DFT results

Ag2BiInS4 (space group Pmn21), Sn(In), site fraction 1/4 by r2SCAN+rVV10 (remark: doubtful: it includes the strain energy of another functional's geometry) => energy of substitution 1.3 eV
Cr4N (space group Fdd2), (1 1 0) face, 9.4-Å-thick slab by hybrid DFT (HSE06) => electronic DOS in a window of about ±0.2 eV centered on the Fermi energy 0.431 states/eV per atom
Mg3ZrPt2 (space group Pmc21), (1 1 0) face, 7.4-Å-thick slab by DFT (r2SCAN) => surface energy per unit area 1.5 J/m2
CsCl-type zirconium cobalt by SevenNet-l3i5 (machine-learned potential) (remark: not the ground state) => heat of formation -0.3 eV/atom [measured: formation enthalpy = -71.6 kJ/mol, or -0.371 eV/atom (298 K, direct synthesis calorimetry)]
Cd4Zn3SeS6 (space group C2), two dopants in close proximity by Stillinger-Weber (force field) => binding energy Eb of the defect pair (negative for attraction) -0.047 eV
GdTiO3 (space group Pnma), (100) surface, 8.4 Å film by DFT-PBEsol (remark: doubtful) => total magnetic moment per atom 1.2 Bohr magnetons per atom
TiCo (space group Pnma), (0 1 0) face, 6.1-Å-thick slab by SevenNet-l3i5 (machine-learned potential) => surface energy per unit area 1.7 J/m2
La8SbP3Te4 (space group R-3m), neutral La vacancy (next to 2 P, 1 Sb and 3 Te), 32-atom cell, from the pure elements by vdW-DF-cx (remark: doubtful: it includes the strain energy of another functional's geometry) => defect formation energy 3.6 eV
SnBiSe3 (space group P21/m), (0 1 0) face, 8.1-Å-thick slab by WC (remark: doubtful: it includes the strain energy of another functional's geometry) => surface energy per unit area 0.4 J/m2
aluminum diboride (space group P6/mmm), Rh(Al), site fraction 1/18 by DFT-PBEsol (remark: doubtful) => energy of substitution 0.3 eV
Cs3PoSe (space group P-6), neutral Va(Po) (site 2 of 2), 30 atoms per supercell by vdW-DF-cx (remark: doubtful: the moment doesn't fit the electron count, so bands are partly filled on this k-mesh) => total spin magnetic moment of the cell 1 μB, maximum local spin moment 0.007 μB
Hf2ZrNbN4 (space group P4/mmm), neutral Va(Nb), 32 atoms per supercell by DFT (r2SCAN) => electronic DOS in a window of about ±0.4 eV centered on the Fermi energy 0.332 states/eV per atom
BaSr2AlO4F (space group I4/mcm), Y(Sr), site fraction 1/8 by DFT (r2SCAN) => total spin magnetic moment of the cell 1 μB, maximum local spin moment 0.339 μB
Ti5Ru6Zn (space group C2/m) by optB88-vdW => electronic DOS in a window of about ±0.4 eV centered on the Fermi energy 0.488 states/eV per atom
Ca2MoN3 (space group P-1), (100) surface, 9.8 Å film by MVS => calculated E_gap 1.0 eV
IrCoZn6 (space group Pmm2) by DFT (r2SCAN) => unit-cell edge length a 4.214 Å, length of lattice vector b 5.225 Å, unit-cell parameter c 4.757 Å, ρ 10.20 g/cm3, mean nearest-neighbor separation 2.556 Å, average nearest-neighbor distance around Ir (CN = 12) 2.656 Å